compound & space group & system & functional & average volume per atom [Å^3/atom] & observed \\
\hline
tetragonal AgAuAl2Se4 & I-4 & - & PET-OMAD-S (machine-learned potential) & 24.0 & - \\
K2AcSbSe4 & P2/m & - & BLYP & 34.7 & - \\
tetragonal La2CuZnAl6 & P4mm & - & LAK & 20.4 & - \\
double perovskite MgLa2GeO6 & - & - & PBE0 & 11.7 & - \\
tetragonal AgGaSiSe4 & I-4 & - & WC & 23.8 & - \\
scheelite-type calcium molybdate & I41/a & - & PET-MAD-S 1.6 (machine-learned potential) & 13.0 & volume = 12.98 Å³/atom (diffraction) \\
tetragonal AuAg3 & I4/mmm & -2% (001) biaxial strain & MACE-MPA-0 (machine-learned potential) & 17.8 & - \\
orthorhombic Ca2Rh3Pt2B4 & Fmmm & - & HSE & 13.9 & - \\
triclinic In4S2Te3Se & P1 & - & r²SCAN & 32.9 & - \\
tetragonal AuCu2SbS4 & I-42m & uniaxial strain ∥ [001]: -1% & GGA-PBEsol & 20.1 & - \\
SrAu2Si2 & I4/mmm & - & r2SCAN+SOC & 19.7 & volume = 19.36 Å³/atom (diffraction) \\
cubic ZrTa3C4 & Pm-3m & - & PET-OMAD-S (machine-learned potential) & 11.3 & - \\
tetragonal RbKHgTe & I-4m2 & - & PBEsol+D3(BJ) & 32.5 & - \\
Al3NPAs & Imm2 & at 5 GPa & r2SCAN-L & 16.3 & - \\
Li3AgGe2O6 & P21 & - & SevenNet-0 (machine-learned potential) & 12.4 & - \\
tetragonal Ga4NPAs2 & P-42m & - & HSE12s & 18.8 & - \\
PdNiGe & P4/nmm & - & PET-OMat-S (machine-learned potential) & 13.8 & - \\
rhombohedral K2AuF & R-3m & - & SevenNet-l3i5 (machine-learned potential) & 28.4 & - \\
CuAl2-type Ta2Ni & - & - & EAM (force field) & 15.4 & volume = 15.69 Å³/atom (diffraction) \\
Sc3P2Se & Immm & - & HSE & 19.1 & - \\
rhombohedral tin(II) telluride (SnTe) & R-3m & - & optB88-vdW & 36.5 & SnTe (Fm-3m): volume = 31.55 Å³/atom (diffraction) \\
trigonal GaAl2NP2 & P3m1 & -1% (0001) biaxial strain & r²SCAN & 16.7 & - \\
Lu3NbN4 & Cmmm & - & HSE & 12.4 & - \\
orthorhombic CaMg2CdO4 & Cmmm & - & r2SCAN+D3(BJ)-ATM & 11.6 & - \\